crystal, symmetry, case, method, remark, result, measured
AuIn2, "I4/mcm, no. 140", -, DFT (r2SCAN), -, resistivity from phonons at 300 K (in the basal plane) 16.32 μΩ cm; resistivity from phonons at 300 K (along c) 20.63 μΩ cm; electron-phonon coupling constant λ 0.780; electrons' mean free path at 300 K 7.303 nm, "AuIn2 (Fm-3m): resistivity 8 μΩ cm (295 K, quoted from Jan et al.)"
Ti6SiSn2, "P-62m, no. 189", -, DFT (r2SCAN), -, density 5.704 g/cm³; mean distance to the nearest neighbour 2.638 Å; lattice constant a 7.178 Å; lattice constant c 3.606 Å; mean distance from the Si site to its 9 nearest neighbours 2.572 Å, -
FeCo2GaC, "P4/mmm, no. 123", -, MACE-MPA-0 (machine-learned potential), -, volume 10.6 Å³/atom, -
SnZr2S3Se3, "P3m1, no. 156", -, GLLB-SC, -, electron effective mass 0.50 m_e, -
CaLaNb2O6, "R32, no. 155", -, SevenNet-l3i5 (machine-learned potential), -, lowest optical phonon at the zone centre (negative if imaginary) -81.57 cm⁻¹, -
InGaAs2, "P3m1, no. 156", -, mTASK, -, theoretical smallest direct gap 0.544 eV, "Ga0.5In0.5As (alloy, F-43m): band gap 0.72 eV (polycrystal, 300 K, direct, n = 5e16 to 2.5e18 cm-3, photoconductivity)"
Zr2MoIn, "P4/mmm, no. 123", -, hybrid DFT (HSE06), -, elastic Debye temperature 291.4 K, -
L21 Co2FeSi, -, +2.25% biaxial strain in the (001) plane, WC, -, magnetic moment 1.31 μB/atom, unstrained Co2FeSi (Fm-3m): saturation moment per atom 1.49 μB (bulk)
Ta4NbTiC3, "P3m1, no. 156", -, HISS, -, volume 13.5 Å³/atom, -
Ni4AuGa3, P4/mmm, -, DFT (LDA), -, theoretical band gap 0.00 eV, -
Ca2Cu3Ga, "Cm, no. 8", -, DFT (r2SCAN), -, mean distance from the Cu site to its first shell of neighbours 2.876 Å, -
HgCd3S2Se2, R3m, -, DFT (r2SCAN), -, volume 27.2 Å³/atom, -
Cd4ZnTe5, "I-4m2, no. 119", -, LC-ωPBE, without LO-TO splitting, highest zone-center phonon 192 cm-1, -
Hf2TaSe3Te3, "P3m1, no. 156", -1.5% biaxial strain in the (0001) plane, r2SCAN+D3(BJ), without LO-TO splitting, highest zone-center phonon 236 cm-1, -
CdHg3Zn2Se6, "P3m1, no. 156", -, Stillinger-Weber (force field), -, elastic constant C44 18.68 GPa; Poisson's ratio (Hill average) 0.322; longitudinal speed of sound in a polycrystal 3.541 km/s; transverse speed of sound in a polycrystal 1.816 km/s; elastic Debye temperature 204.1 K, -
Sn2PbSiO8, "Cmmm, no. 65", -, DFT (r2SCAN), -, formation energy -1.81 eV/atom, -
CdZnSSe, "P3m1, no. 156", -2.4% biaxial strain in the (0001) plane, DFT-PBEsol, -, "energy relative to the unstrained cell 9.539 meV/atom; mean in-plane stress, positive in tension -2.762 GPa", -
Be2SeTe, "I-42d, no. 122", -, OFR2, -, theoretical band gap 2.37 eV, -
Hf2NbBi, P4/mmm, -, HISS, -, elastic Debye temperature 278.3 K, -
Mg2Cd4TeSSe4, C2/m, -, SevenNet-l3i5 (machine-learned potential), without LO-TO splitting, highest zone-center phonon 232 cm-1, -
rock-salt GaTe, "Fm-3m, no. 225", +2.25% biaxial strain in the (001) plane, DFT-PBEsol, -, density 6.531 g/cm³; mean distance to the nearest neighbour 2.859 Å; shortest distance from Ga to its first shell of neighbours 2.859 Å; longest distance from Ga to its first shell of neighbours 2.962 Å; strain normal to the (001) plane -1.312 %, "unstrained GaTe (monoclinic, C2/m): density 5.44 g/cm³"
Ca3InO, "Pm-3m, no. 221", at 6 GPa, hybrid DFT (HSE06), -, density of states within about 0.2 eV of the Fermi level 0.541 states/eV per atom, -
LaY2CuO6, "Pm, no. 6", -, MS-PBEl, -, theoretical band gap 1.01 eV, -
La2S2Se, "Immm, no. 71", -, DFT-PBEsol, -, electron effective mass 0.70 m_e, -